Calculated properties

crystal; symmetry; system; experiment; functional; remark; result
InB2AlN4; P3m1; -; -; PET-OMAD-S (machine-learned potential); -; volume 9.2 Å³/atom
ordered W₀.₅Mo₀.₅SeTe; P3m1; -; -; rev-vdW-DF2; -; formation energy -0.35 eV/atom
RbInNi2F10; Pmma; -; -; r2SCAN; -; net magnetic moment 0.00 μB/atom
Ag₄Bi; Ccce; -; -; PBE; -; volume 22.0 Å³/atom
ordered AlAs₀.₅Sb₀.₅; P3m1; +2% uniaxial strain along [0001], other dimensions held; -; PBE; -; "energy relative to the unstrained cell 3.866 meV/atom; uniaxial stress, positive in tension 2.313 GPa"
β-Si3N4; P63/m; +1% uniaxial strain along [0001]; unstrained Si3N4 (β, P63/m): a = 7.59, c = 2.9 Å, density 3.1 g/cm³ (ceramic, hot-pressed); PBE; -; "lattice constant a 7.647 Å; lattice constant c 2.955 Å; density 3.114 g/cm³; mean distance to the nearest neighbour 1.744 Å; shortest distance from Si to its first shell of neighbours 1.742 Å; longest distance from Si to its first shell of neighbours 1.756 Å"
MoAg; Pm-3m; -; -; MACE-MPA-0 (machine-learned potential); -; formation energy 0.96 eV/atom
Na4PNF2; P3m1; -; -; PET-MAD-S 1.6 (machine-learned potential); -; "elastic constant C11 -5.01 GPa; elastic constant C12 92.20 GPa; elastic constant C13 13.10 GPa; elastic constant C33 58.81 GPa; elastic constant C44 -138.7 GPa"
Na2H2OTe; Pm; -; -; PBEsol; -; calculated band gap 1.33 eV
TiPtSiP; P4/nmm; -; -; LDA; -; density of states within about 0.2 eV of the Fermi level 0.477 states/eV per atom
CeRu₂Si₂; I4/mmm; -1% uniaxial strain along [100]; -; PBEsol; -; net magnetic moment 0.05 μB/atom
ordered In₀.₇₅Ga₀.₂₅P; Cmmm; -; -; PET-MAD-S 1.6 (machine-learned potential); -; volume 19.9 Å³/atom
AgCd₂AlS₄; Pmn2₁; -; -; PBEsol; -; calculated smallest direct gap 1.404 eV
PbSiBi₂; R3m; -; -; LDA; -; volume 27.7 Å³/atom
FeSeS; Pmn2₁; -1.2% biaxial strain in the (100) plane; -; PBEsol; -; volume 14.3 Å³/atom
HfSn2PtSe8; C2/m; -; -; MACE-MPA-0 (machine-learned potential); -; formation energy -0.57 eV/atom
Al₃AsBi₂; P3m1; -; -; r2SCAN; -; lowest optical phonon at the zone centre (negative if imaginary) 34.80 cm⁻¹
WMn; R-3m; -; -; SCAN; "not the ground state; doubtful"; net magnetic moment 1.03 μB/atom
ordered Ta₀.₅Nb₀.₅PO₅; Pm; -; -; r2SCAN; doubtful; mean electron effective mass 1.67 m_e
Mg₂AgCd; Fm-3m; at 8 GPa; -; revPBE+D3(BJ); -; "density of states within about 0.2 eV of the Fermi level 0.239 states/eV per atom; mean Fermi velocity 13.27 10⁵ m/s"
ordered MoSe₀.₅S₁.₅; -; two-dimensional (2D) nanosheet, -1.2% uniaxial strain along a shortest lattice vector; -; GLLB-SC; -; calculated smallest direct gap 2.434 eV
h-BN; P63/mmc; -1.6% uniaxial strain along [11-20]; unstrained BN (hexagonal layered (h-BN), P63/mmc): highest zone-centre phonon 1365 cm⁻¹ (powder, Raman spectroscopy); GFN1-xTB (tight binding); without LO-TO splitting; highest zone-center phonon frequency 1299 cm-1
Cs2CuNbSe4; Fddd; at 1 GPa; -; PBEsol; -; "longest distance from Se to its first shell of neighbours 2.411 Å; change in volume -5.320 %"
HfTiO4; Pmmn; on the lattice of HfZrO4; -; r2SCAN+rVV10; -; calculated smallest direct gap 2.527 eV